Calculated properties

RuCo2PdSi8 (Pmmm), at 4 GPa
functional: r²SCAN
electronic DOS in a window of about ±0.4 eV centered on the Fermi energy: 0.271 states/eV per atom

RuPd4PtSi3 (Pm)
functional: r²SCAN
electronic DOS in a window of about ±0.2 eV centered on the Fermi energy: 0.366 states/eV per atom

Al3Rh (Pm-3m)
functional: SCAN
remark: without LO-TO splitting
maximum zone-center phonon frequency (no LO-TO splitting): 354 cm^-1

PdCo2Si6 (P-3m1)
functional: WC
calculated bandgap: 0.00 eV

Ga6P5As (P-4m2), uniaxial strain ε = -1% along [100]
functional: GGA-PBEsol
harmonic mean of the directional hole effective masses: 0.194 m0
total energy per atom referenced to zero strain: 0.945 meV atom⁻¹
uniaxial tensile stress (negative in compression): -1.363 GPa

AlInP2 (P-4m2), +2.4% strain along the [001] axis, no transverse cell relaxation
functional: GW (G0W0 from PBE)
calculated bandgap: 2.20 eV
observed: Al0.5In0.5P (alloy, F-43m): smallest direct gap 2.61 eV (film, 6e+17 carriers per cm³, p-type cladding layer in laser structure, photoreflectance)

PdCoSi2 (P2_1), +1.6% (001) biaxial strain, out-of-plane dimension fixed
functional: GGA-PBE
average nearest-neighbor distance: 2.407 angstrom
minimum distance from Co to its nearest neighbors: 2.374 angstrom
longest Co–neighbour distance in the first coordination sphere: 2.938 angstrom

GeSiP2Cl2 (Pmm2)
functional: PBE+D3(BJ)
cell volume per atom: 23.7 A^3/atom

Mo2S3Se (P-3m1), ordered, space group P-3m1, 5% unlike pairs
functional: r2SCAN+rVV10
remark: doubtful: it includes the strain energy of another functional's geometry
configurational energy (P3m1 ordering taken as zero): 0.952 meV atom⁻¹

In2BN3 (Cmc2_1)
functional: PET-OMat-S+D3(BJ) (machine-learned potential)
VRH shear modulus G: 92.39 GPa
Young's modulus (Voigt–Reuss–Hill average): 236.6 GPa
Poisson's ratio νH in the Hill approximation: 0.280
longitudinal wave velocity of the polycrystalline aggregate: 6.656 km s⁻¹
polycrystalline transverse sound velocity: 3.677 km s⁻¹
Debye temperature derived from elastic moduli: 541.4 K

Pb2AsVO6 (P4/mmm)
functional: HSE
largest local magnetic moment (spin contribution): 1.143 Bohr magnetons

Tl2Ge2Cl3Br3 (P-4m2)
functional: HSE06@PBE
calculated bandgap: 0.69 eV

NbAs (I4_1md), in the NbP lattice
functional: SevenNet-0 (machine-learned potential)
remark: without LO-TO splitting
maximum zone-center phonon frequency (no LO-TO splitting): 282 cm^-1
observed: NbAs (I41md): highest zone-centre phonon 268 cm⁻¹ (at room temperature, by Raman spectroscopy, on a single crystal)

ReVS3Se (P3m1), in the MoReS3Se lattice
functional: PBE+D3(BJ)
electronic DOS in a window of about ±0.2 eV centered on the Fermi energy: 0.674 states/eV per atom
spin polarization near the Fermi level: -3.45 %
largest local magnetic moment (spin contribution): 0.585 Bohr magnetons

MnMgTe2 (P-4m2), uniaxial strain ε = -1.2% along [001]
functional: GGA-PBE
net magnetization: 0.00 μB per atom

Ru6LuYC4 (P6/mmm)
functional: r²SCAN
cell volume per atom: 12.4 A^3/atom